Computed values

crystal  symmetry  system  method  result  expt.
zinc-blende ZnTe  -  -1.5% equibiaxial strain in (001)  LDA  volume 26.3 Å³/atom  unstrained ZnTe (F-43m): volume = 28.22 Å³/atom (diffraction)
Ca3Cd2Cu2As4  P-3m1  -0.75% biaxial strain in the (11-20) plane  LDA  elastic strain energy 0.973 meV/atom; average in-plane stress (tensile positive) -1.024 GPa  -